| crystal | space group | method | result | observed |
|---|---|---|---|---|
| Zn2Te3O8 | C2/c | HSEsol | calculated bandgap 4.80 eV | band gap = 3.75 eV (single crystal, optical absorption) |
| kappa-phase Hf9W4S | - | r2SCAN | net magnetic moment μ 0.00 μ_B/atom | - |
| KNaS4 | I-42d | HSE06 | calculated bandgap 3.09 eV | - |
| CaAl2ThO6 | R32 | r2SCAN | calculated bandgap 5.23 eV | - |
| Ba3RuO5 | P4/mmm | r2SCAN | mass per unit volume 6.57 g/cm^3; formation energy ΔEcp relative to the most competing phases 0 meV/atom; cohesion energy 5.36 eV atom⁻¹; density of states at the Fermi level 0.18 per eV per atom | - |
| (001) BaSc2O surface | P-4m2 | r2SCAN | surface energy σ 0.32 J m-2 | - |
| KLaSiO4 | Pnma | HSE06 | net magnetic moment μ 0.00 μ_B/atom | - |
| BaMn(SO4)2 | P321 | r2SCAN+U | modulus of elasticity in shear 26 GPa; modulus of elasticity 61 GPa | - |